Simulation summary

DFT (PBEsol) run on MnFe2Co2 in C2/m, (001) surface, 8.9 Å film finished: mean nearest-neighbour distance = 2.367 Å, distance between the top and bottom atomic planes of the slab = 7.741 Å, shortest interatomic distance d_min = 2.311 Å
DFT (PBEsol) run on Co₅Fe₆Ni (010) in Cmmm, no. 65, 5.9 Å thick film finished: surface energy = 2.67 J m-2
rev-vdW-DF2 run on MgO in Fm-3m finished: calculated largest spacing between adjacent energy levels near the Fermi level = 4.770 eV, calculated gap between the highest occupied and lowest unoccupied levels = 4.770 eV [experimental value: band gap = 7.8 eV]
DFT (PBEsol) run on Cs₂I₆Pd in Fm3̄m, no. 225, Pt-on-Pd substitution (PtPd), 1-in-4 replacement finished: energy of substitution = -0.14 eV